First-principles data

CuAu-ordered Ga2SbAs in P-4m2, +1.12% shear strain between [110] and [001] by DFT (PBEsol) => energy relative to the unstrained cell 0.410 meV/atom, shear stress 0.466 GPa
PbGeCTe, sheet, -2% biaxial strain in its plane by rSCAN => computed band gap 0.00 eV
Ba$_2$CuO$_2$Cl in R$\bar{3}$m, +1% isotropic strain within the (0001) plane by DFT (PBEsol) => volume 24.5 Å³/atom; vs experiment: unstrained Ba2CuO2Cl (R-3m): volume = 24.99 Å³/atom (diffraction)
ordered In$_{0.5}$Al$_{0.5}$P in P$\bar{4}$m2, uniaxial [001] strain of -1% by HSE06 hybrid DFT => computed band gap 2.35 eV; vs experiment: In0.5Al0.5P (alloy, F-43m): smallest direct gap = 2.61 eV (film, 6e+17 carriers per cm³, p-type cladding layer in laser structure, photoreflectance)
wolframite-type MgWO$_4$ in P2/c, -2% isotropic strain within the (010) plane by r2SCAN meta-GGA => longest distance from O to its first shell of neighbours 2.134 Å, strain normal to the (010) plane 1.797 %
MoSnSe$_4$ in Imma by DFT (PBE) => density of states within about 0.4 eV of the Fermi level 0.521 states/eV per atom
ordered TiGe$_{0.5}$Si$_{1.5}$ in C222, +1.5% strain along [001], no Poisson relaxation by r2SCAN meta-GGA => mean distance to the nearest neighbour 2.560 Å, shortest distance from Ti to its first shell of neighbours 2.572 Å, longest distance from Ti to its first shell of neighbours 2.814 Å
ordered In$_{0.5}$Ga$_{0.5}$Se in I222, +1.5% isotropic strain within the (001) plane by PET-OMAD-S (machine-learned potential) => energy relative to the unstrained cell 2.265 meV/atom, mean in-plane stress, positive in tension 0.968 GPa